Simulation summary

[LDA] ilmenite-type zinc metastannate [R-3], (0001)-plane biaxial strain: +3%: theoretical band gap = 1.15 eV [lab value: unstrained ZnSnO3 (R-3): optical gap 3.7 eV (at an unstated temperature, by optical absorption)]
[LDA] trigonal SrMg2AsBi [P3m1]: theoretical band gap = 0.41 eV